First-principles data

[DFT-PBE] Pb3GeSn2 [P3m1]: length of lattice vector a = 4.748 Å, c-axis lattice parameter = 11.74 Å, ρ_calc = 6.750 g cm⁻³, ⟨dNN⟩ = 2.854 Å, minimum distance between any two atoms = 2.787 Å
[DFT-PBE] Pd₂In₃ [P3̄m1], (101̄0) facet, 8.0 Å thick: DOS within ~0.2 eV of EF = 0.405 states/eV per atom
[DFT-PBEsol] CaF2 [Fm-3m]: length of lattice vector a = 5.419 Å, ρ_calc = 3.258 g cm⁻³, ⟨dNN⟩ = 2.347 Å, mean separation ⟨d⟩ between calcium and its 8 closest neighbors = 2.347 Å [lab value: a = 5.45 Å, density = 3.18 g/cm³ (CaF2 type)]
[DFT-HSE06] In2SeS [P-3m1], sheet, 2 layers: EA = 4.41 eV
[EAM (force field)] Ni₃Au₂ [R3̄m], (101̄1) facet, 9.4 Å thick: specific surface energy = 1.34 J/m^2
[HSE06@PBE] ZnGeCl₆ [C2], ultrathin sheet, 1 layer thick: calculated minimum direct band gap = 4.054 eV
[optB88-vdW] WGeSi [I4mm], Ga at the Ge position, 1/9 substitution: DOS within ~0.4 eV of EF = 0.224 states/eV per atom
[r2SCAN+D3(BJ)] MoSTe [P6₃mc], ultrathin sheet, 3 monolayers: ⟨dNN⟩ = 2.518 Å, out-of-plane distance between the outermost atoms = 16.54 Å, mean interlayer spacing ⟨d⟩ = 6.598 Å
[rev-vdW-DF2] tetragonal PbO, ultrathin sheet, 3 monolayers: EA = 2.71 eV
[PW91] Cu₃BrI₂ [Imm2], (100) facet, 4.2 Å thick: calculated minimum direct band gap = 1.677 eV
[PBE+D3(BJ)] GeAsSe [Pnna]: V/N = 24.9 A^3/atom [lab value: volume = 24.94 Å³/atom (diffraction)]
[DFT-PBE] BaSn [Cmcm]: formation enthalpy = -0.71 eV/atom
[DFT-PBE] Ta2O5 [Cmmm], (010) surface, 6.5 Å film: calculated E_gap = 2.02 eV [lab value: bulk Ta2O5 (phase not stated): band gap = 4.0 eV (approximate)]
[DFT-PBEsol] rutile-type CoF₂, (001) biaxial strain, ε∥ = -1.6%: largest local spin magnetic moment μ_spin = 2.517 μ_B [lab value: unstrained CoF2 (P42/mnm): ordered moment = 2.57 μB (for Co, at a low temperature)]
[DFT-PBE] HfZrN₂ [C2/m]: formation enthalpy = -1.70 eV/atom
[SevenNet-0 (machine-learned potential)] Al₄B₄AsP₅Sb₂ [P1]: V/N = 17.8 A^3/atom
[DFT-PBE] ZrMnAuIn [P4mm], (110) facet, 7.4 Å thick: ⟨dNN⟩ = 2.827 Å, film thickness t from the outermost nuclear positions = 5.424 Å, minimum distance between any two atoms = 2.703 Å
[PET-MAD-S 1.6 (machine-learned potential)] AuCuSn₂ [P3̄m1], (112̄0) facet, 8.6 Å thick: specific surface energy = 0.85 J/m^2
[DFT-PBEsol] Mg₃ZnO₄ [P4/mmm], (110) facet, 8.5 Å thick: ionisation energy = 4.85 eV
[DFT-PBE] SnSi2Ge3 [I-4m2], (100) surface, 8.1 Å film, hydrogen-capped: EA = 3.51 eV
[DFT-PBE] CaLa3 [Pm-3m]: DOS within ~0.4 eV of EF = 1.679 states/eV per atom, isotropically averaged Drude plasma energy = 4.129 eV, ρ0λ averaged over transport directions = 11.72 10⁻¹⁶ Ω m², ΔH_mix from the Fm3̄m end members Ca and La = 57.65 meV per atom
[PBE+D3(BJ)] CuSbS₂ [Pnma], (100) facet, 15.0 Å thick: ionisation energy = 5.02 eV [lab value: CuSbS2 (Pnma): ionisation energy = 4.98 eV (XPS)]
[PET-OMAD-S (machine-learned potential)] TiTaSi₂ [P6̄m2], (112̄0) facet, 8.7 Å thick: specific surface energy = 1.94 J/m^2
[DFT (LDA)] SnGe [P6̄m2], (0001) facet, hydrogen-terminated film, 21.1 Å thick: slab thickness between the outermost non-H nuclei = 18.19 Å, closest contact distance among atoms other than hydrogen = 2.452 Å
[DFT-r2SCAN] AgI [I-4m2], neutral Ag vacancy, under +3% of biaxial strain in the (001) plane, 32-atom cell: calculated largest energy gap near the Fermi level = 1.935 eV, calculated gap between the highest occupied and lowest unoccupied levels = 0.000 eV [lab value: undoped AgI (P63mc): band gap = 2.8 eV]
[WC] Hf₂InC MAX phase, Sn at the In position, doped with 25% tin, biaxially strained by +1.5% in the ordered crystal's own (0001) plane: DOS within ~0.4 eV of EF = 0.282 states/eV per atom
[DFT-PBE] Si2N2O [Cmc21], (110) surface, 4.7 Å film: specific surface energy = 1.76 J/m^2
[r2SCAN+rVV10] Li₅Sn₂ [R3̄m]: DOS within ~0.4 eV of EF = 0.153 states/eV per atom
[DFT-r2SCAN] In₃Al₂GaP₃As₃ [Cm], (010) facet, 18.4 Å thick: calculated minimum direct band gap = 1.679 eV
[DFT-PBE] FeSi-type RuSi, (001) facet, 9.5 Å thick: specific surface energy = 2.08 J/m^2
[DFT-PBEsol] Sn [P6₃/mmc], neutral monovacancy (site 1 of 2), 32-atom simulation cell: average outward displacement of the defect's nearest neighbors = -0.551 Å, maximum host-atom displacement = 0.806 Å
[MACE-MPA-0 (machine-learned potential)] HfWN₂ [P6̄m2]: wavenumber of the lowest-lying optical phonon at the Brillouin zone centre (negative if imaginary) = 87.18 1/cm